DFT results

Within DFT-PBEsol, Al3BiO6 [No. 8] is found to have an atomic volume of 11 Å³/atom.

Experiment gives unstrained TiO2 (P42/mnm) a volume of 10.39 Å³/atom (diffraction). α-PbO2-type titania (ε_[001] = +0.8%, uniaxial) was studied in DFT-PBE, where its atomic volume equals 11 Å³/atom.

Within CHGNet 0.3.0 (machine-learned potential), La2MnAlO6 [P4/mmm] is found to have an atomic volume of 12 Å³/atom.

HfSnGe2 [No. 160] was studied in DFT (r2SCAN), where its atomic volume equals 29 Å³/atom.

Within bond-order (force field), Zn2CdTe3 [No. 20] (ε_biax = +2.25% in the (100) plane) is found to have an atomic volume of 30 Å³/atom.

Within DFT-PBE, AlGa3N4 [No. 26] (ε_[100] = +3%, uniaxial) is found to have an atomic volume of 12 Å³/atom.

Mg2CdHgTe4 [Cm] (+1.5% biaxial strain in the (001) plane) was studied in MACE-MPA-0 (machine-learned potential), where its atomic volume equals 36 Å³/atom.

MoW3S7Se [No. 156] was studied in PBE+D3(BJ), where its atomic volume equals 18 Å³/atom.

Within DFT-PBEsol, Hg2Pb3Te5 [No. 12] (ε_biax = -1.2% in the (100) plane) is found to have an atomic volume of 30 Å³/atom.

Within DFT-PBEsol, MoWO6 [No. 25] (ε_[001] = +1.5%, uniaxial) is found to have an atomic volume of 14 Å³/atom.

Within DFT-PBEsol, L10 MnGa (remark: not the ground state) is found to have an atomic volume of 13 Å³/atom.

Within DFT-PBEsol, Na5InGe2 [P21/m] (+1.6% uniaxial strain along [100]) is found to have an atomic volume of 28 Å³/atom.

Within EAM (force field), Al10TiW [No. 149] (ε_[0001] = -1%, uniaxial) is found to have an atomic volume of 17 Å³/atom.

In experiments on LiCl (Fm-3m), the volume is 17.00 Å³/atom (diffraction). LiCl [P63/mmc] was studied in DFT (r2SCAN), where its atomic volume equals 17 Å³/atom.

Within DFT-PBE, TlCoLi4 [No. 69] is found to have an atomic volume of 17 Å³/atom.

Within PET-OMat-S (machine-learned potential), Pt2Mn3W3 [No. 187] (ε_biax = +1.5% in the (11-20) plane) is found to have an atomic volume of 14 Å³/atom.

CoIrMn2Ge2 [No. 187] (ε_biax = -1% in the (0001) plane) was studied in DFT-PBEsol, where its atomic volume equals 13 Å³/atom.

Al2Sn [No. 71] was studied in PET-OMAD-S (machine-learned potential), where its atomic volume equals 20 Å³/atom.

Within PBE+U, VLiNa2O3 [No. 58] is found to have an atomic volume of 14 Å³/atom.

Ba3MgSi8 [Cmmm] was studied in SevenNet-l3i5 (machine-learned potential), where its atomic volume equals 24 Å³/atom.

Within PBE+D3(BJ), MoSSe [No. 187] (ε_biax = +1.6% in the (0001) plane) is found to have an atomic volume of 19 Å³/atom.

As measured, Mg2Sr (P63/mmc) has a volume of 31.40 Å³/atom (diffraction). Mg2Sr [No. 227] was studied in PET-OMAD-S (machine-learned potential), where its atomic volume equals 31 Å³/atom.

Experiment gives unstrained HgCl (I4/mmm) a volume of 27.35 Å³/atom (diffraction). Within SevenNet-0+D3(BJ) (machine-learned potential), HgCl [I4/mmm] (-1% biaxial strain in the (100) plane) is found to have an atomic volume of 28 Å³/atom.

Within PET-OMat-S (machine-learned potential), NiCo2Mn [No. 25] is found to have an atomic volume of 11 Å³/atom.